DFT results

formula	symmetry	system	method	remark	result	experimental value
HfTi4Ni15	P63/mmc, #194	-	r²SCAN	-	formation energy per atom -0.46 eV atom⁻¹	-
Y23CuAl8O48	Pm, #6	-	r²SCAN	-	theoretical density 4.92 g/cm^3; energy above the convex hull of competing phases 34 meV per atom; atomisation energy per atom 6.92 eV atom⁻¹	-
lead monoxide(101) surface	I41/a, #88	-	r²SCAN	-	ionization energy 4.38 eV	-
arsenic(III) telluride	P-31c, #163	-	r²SCAN+rVV10	-	magnetic moment per atom 0.00 μ_B/atom	-
LiBe2AlTe4	I-42m, #121	Na_Be	the study of a defect (r²SCAN, against HSE06's band edges, with one trapped carrier's self-interaction removed)	-	energy of formation of the defect with the Fermi energy at the gap centre, in the growth limit that favours it 0.20 eV	-
SnMo6Se8	R-3, #148	-	r²SCAN	-	calculated E_gap 0.00 eV	band gap 0 eV (PbMo6S8 type, a metal, no gap)
CuBe5O6	P42/mmc, #131	-	r²SCAN+U	-	magnetic moment per atom 0.00 μ_B/atom	-
La2Cu2O5	Cmcm, #63	-	r²SCAN+U+rVV10	-	maximum local magnetic moment 0.61 Bohr magnetons; magnetisation μ_0M 0.00 T; energetic preference for ferromagnetism over the lowest-lying alternative ordering -147 meV per magnetic atom	-
Li2PbGeS4	I-42m	-	HSE06	-	calculated minimum direct band gap 3.09 eV; calculated energy gap including spin-orbit interaction 2.14 eV	band gap 2.41 eV
LaCoBe	P4/nmm, #129	-	r²SCAN	-	bulk modulus K 44 GPa	-
NaLiWO4	P4122, #91	-	r²SCAN	-	high-frequency dielectric constant ε_∞ (r2SCAN) 2.93	-
Cs4K3Ge13(10-11) surface	P3m1, #156	-	r²SCAN	-	surface energy σ 0.07 J/m2	-
Na2SrGeSb2(PO4)6	C2/c, #15	-	PBEsol	-	bulk modulus K 46 GPa	-
LiNi4Zn4GaGe2	Imma	-	RPBE	+1.03 eV and +0.93 eV on other faces	E_ads(O) − E_ads(CO) (RPBE) 0.80 eV	-
ZnInSb2Se4S2	P21/m	-	r²SCAN+rVV10	-	theoretical density 5.20 g/cm^3; energy above the convex hull of competing phases 90 meV per atom; atomisation energy per atom 3.13 eV atom⁻¹; electronic density of states at the Fermi level N(E_F) 0.39 per eV per atom	-
Mg2HgSe3	Cc, #9	-	HSE06 with spin-orbit coupling	-	calculated E_gap 2.09 eV	-
Sn2Nb2O7	P1, #1	-	r²SCAN+rVV10	-	bulk modulus K 69 GPa	-
2H-VSe2	P63/mmc	-	r²SCAN+rVV10	-	exfoliation energy 21.1 meV Å⁻²	-
K6Sc7Zr14O14N14	R3, #146	-	r²SCAN	-	formation energy per atom -2.49 eV atom⁻¹	-
TaReO6	P4/n, #85	-	G0W0 with spin-orbit coupling	-	calculated E_gap 2.20 eV	-
Pd2PtSe	Cmcm, #63	-	r²SCAN	-	bulk modulus K 122 GPa	-
TiMoBC	Cmcm, #63	-	r²SCAN	-	formation energy per atom -0.77 eV atom⁻¹	-
zinc peroxide	Pnnm, #58	-	r²SCAN	-	theoretical density 5.50 g/cm^3; energy above the convex hull of competing phases 233 meV per atom; atomisation energy per atom 3.25 eV atom⁻¹	ZnO2 (cubic, Pa-3): density 5.6 g/cm³ (X-ray density, Z = 4)
Cs4Na3CaSbTe3	P21/m	-	r²SCAN+rVV10	-	theoretical density 3.93 g/cm^3; energy above the convex hull of competing phases 6 meV per atom; atomisation energy per atom 2.77 eV atom⁻¹	-
Na2La2Mn2AlO10	I4mm, #107	-	r²SCAN	-	theoretical density 5.45 g/cm^3; energy above the convex hull of competing phases 98 meV per atom; atomisation energy per atom 5.46 eV atom⁻¹; electronic density of states at the Fermi level N(E_F) 0.38 per eV per atom	-
Sn(PO4)F	C2/c, #15	-	r²SCAN	-	formation energy per atom -2.29 eV atom⁻¹	-
Al13TiO7N9	Pm, #6	-	HSE06	-	calculated E_gap 1.21 eV	-
Cu12Cd6ThGe5Te24	C2, #5	-	HSEsol	-	calculated E_gap 0.70 eV	-
Ru3Zn	Pbcm	-	r²SCAN	-	bulk modulus K 248 GPa	-
B10O9N4	P-6, #174	-	a fit to the RPA's screening (on r²SCAN's bands)	-	range-separation parameter of the model dielectric function 1.31 Å⁻¹	-
EuMg7Ga8Al8O32	C2, #5	-	r²SCAN	the magnetic order is undecided	magnetic moment per atom 0.12 μ_B/atom	-
Hf4Pd7Zn4	P-43m, #215	compare: mixture	PBEsol against the same mixture relaxed again	-	formation energy with respect to competing phases (PBEsol) 92 meV per atom	-